Computed values

| crystal | symmetry | case | functional | remark | atomic volume [A^3/atom] | experimental value |
|---|---|---|---|---|---|---|
| triclinic NO2 | P-1 | at 8 GPa | HSE06+D3 | - | 9.9 | NO2 (P21/c) at ambient pressure: volume = 13.54 Å³/atom (228 K, diffraction) |
| tetragonal Ba4AsTe2I | I4/mmm | - | PBEsol | - | 40.8 | - |
| cubic InFeMn2 | F-43m | - | PBEsol | not the ground state | 13.6 | - |
| GaAlN2 | R3m | +2% biaxial strain in the (0001) plane | r2SCAN | - | 11.3 | - |
| tetragonal GaB4As4Sb | I-4 | - | MS-B86bl | - | 16.3 | - |
| orthorhombic Ge3O4 | Pbam | - | AM05 | - | 13.1 | - |
| orthorhombic PH2F3 | Cmcm | at 0.5 GPa | HSE06+D3 | - | 11.2 | - |
| monoclinic AlLuO3 | P21/m | - | PBEsol | - | 12.9 | - |
| rhombohedral ordered InSe0.75S0.25 | R3m | - | r2SCAN+D3(BJ)-ATM | - | 28.9 | - |
| hexagonal Al3IrHf3Si2 | P-62m | - | MACE-MPA-0 (machine-learned potential) | - | 16.8 | - |
| tetragonal TaScBa2O6 | P4/mmm | - | SOGGA | - | 13.7 | - |
| tetragonal AlFeMnMo | P4mm | +1.2% biaxial strain in the (100) plane | HSEsol | - | 12.3 | - |
| Cs2AuAs | Cmcm | at 2 GPa | r2SCAN | - | 33.7 | - |
| rhombohedral perovskite GaLaO3 | - | - | PET-OMAD-S (machine-learned potential) | - | 11.9 | volume = 11.91 Å³/atom (diffraction) |
| trigonal CdBaO2 | P3121 | - | mBEEF | - | 20.0 | CdBaO2 (Pnma): volume = 16.86 Å³/atom (diffraction) |
| rhombohedral NiPtGe2Si2 | R-3m | -1.2% uniaxial strain along [0001] | PBEsol | - | 15.6 | - |
| monoclinic Zr3Hf3As3PN2 | Cm | - | PET-OMAD-S (machine-learned potential) | - | 16.4 | - |
| trigonal In2WZr3C2 | P3m1 | - | PBEsol | - | 16.8 | - |
| triclinic InPS3Se | P1 | +3% uniaxial strain along [001] | r2SCAN | - | 26.3 | - |
| rhombohedral ordered Ba0.5Sr0.5HfO3 | R3 | at 2.5 GPa | SCAN+rVV10 | - | 14.8 | - |
| orthorhombic Ag3Pt2 | Immm | - | LDA | - | 15.5 | - |
| HfPtPdCu | I-4m2 | +1.6% biaxial strain in the (001) plane | MACE-MPA-0 (machine-learned potential) | - | 15.9 | - |
| orthorhombic ordered BaSe0.25Te0.75 | Pmmm | at 1.5 GPa | PBEsol | - | 38.6 | - |
| orthorhombic AuCsS | Cmcm | - | PBEsol+D3(BJ) | - | 29.7 | - |
| tetragonal ordered In2.5Ga0.5S4 | I-4 | at 6 GPa | r2SCAN | - | 20.0 | - |
| orthorhombic CuAl | Cmmm | - | PBEsol | - | 14.8 | CuAl (C2/m): volume = 14.03 Å³/atom (diffraction) |
| NiAs-type TiS | - | -3.6% uniaxial strain along [1-100] | r2SCAN+rVV10 | - | 14.5 | unstrained TiS (P63/mmc): volume = 15.18 Å³/atom (diffraction) |
| tetragonal Ni2NbMg | P4/mmm | - | PBEsol | - | 13.7 | - |
| MnP-type PdSi | Pnma | -1% biaxial strain in the (001) plane | optB88-vdW | - | 15.2 | unstrained PdSi (Pnma): volume = 14.51 Å³/atom (diffraction) |
| cubic GaIrTiMg | F-43m | +2% uniaxial strain along [111] | r2SCAN | - | 15.1 | - |
| tetragonal Na2K2OSe | P4mm | - | mBEEF | - | 22.3 | - |
| hexagonal AlTa | P-6m2 | - | LDA | - | 16.5 | - |